Computed values

When AlBP₂ [R3m] is calculated with PET-OMat-S (machine-learned potential), the formation energy from the elements is -0.23 eV per atom.
We ran r²SCAN+SOC on Nb2Si4C5 [R-3m] (remark: doubtful: it includes the strain energy of another functional's geometry) and found that its formation energy from the elements is -0.11 eV per atom.
When manganese monosulfide (MnS) [I4̄m2] (+2% biaxial (001) strain at constant perpendicular cell length) is calculated with HSE06, the computed Eg is 3.45 eV.
We ran LDA on AgMo [Cmmm] (ε_[001] = +2%, uniaxial) (remark: doubtful) and found that its average band velocity magnitude at EF is 4.929 10⁵ m/s.
When Sc₂PCl₃ [P4/mmm] is calculated with PW91, the B0 is 61 GPa.
We ran r2SCAN on caesium (Cs) [Im3̄m] (ε_[001] = -2.4%, uniaxial) and found that its volume is 122.7 Å³ per atom. As measured, unstrained Cs (Im-3m) has a volume of 111.66 Å³/atom (78 K, diffraction).
When ZrHfS₂Se₂ [Cm] (ε_[001] = +2.25%, uniaxial) is calculated with PBE+D3(BJ), the hole effective mass (harmonic mean over directions) is 0.308 m_0, the total energy per atom referenced to zero strain is 4.140 meV per atom and the applied uniaxial stress (σ > 0 for tension) is 2.606 GPa.
We ran LDA (VWN) on 1T-chromium diselenide and found that its average DOS within approximately ±0.2 eV of the Fermi level is 0.617 states/eV per atom, its average band velocity magnitude at EF is 3.405 10⁵ m/s, its degree of spin polarisation around EF is 74.91 % and its largest on-site spin moment is 2.298 Bohr magnetons.
We ran MACE-MPA-0 (machine-learned potential) on NbZrSr₂O₆ [P4/mmm] and found that its B0 is 159 GPa.
When CoV2RuO6 [R3] (-1% biaxial strain in the (0001) plane) is calculated with PBEsol (remark: doubtful), the volume is 9.3 Å³ per atom.
When a sheet of ZrTe2O8 is calculated with r2SCAN (remark: doubtful: it includes the strain energy of another functional's geometry), the formation energy from the elements is -1.51 eV per atom.
When Hf4SSe7 [Cm] is calculated with PBE+D3(BJ), the formation energy from the elements is -1.38 eV per atom.
When cubic hafnium dioxide [Fm3̄m] is calculated with SevenNet-0+D3(BJ) (machine-learned potential), the formation energy from the elements is -3.60 eV per atom. Experiment gives HfO2 (phase not stated) a formation enthalpy of -1113.7 kJ/mol.
When AuIrMn₆ [P6̄m2] is calculated with MACE-MPA-0 (machine-learned potential), the B0 is 42 GPa.
When MgSnO2 [P21/m] (+1% uniaxial strain along [010], other dimensions held) is calculated with revPBE+D3(BJ), the CBM effective mass is 0.62 m_0.
When Ba2CdAs2 [Cmc21] is calculated with MACE-MPA-0 (machine-learned potential), the volume is 33.5 Å³ per atom. Measurements on Ba2CdAs2 (Cmc21) find a volume of 32.18 Å³/atom (150 K, diffraction).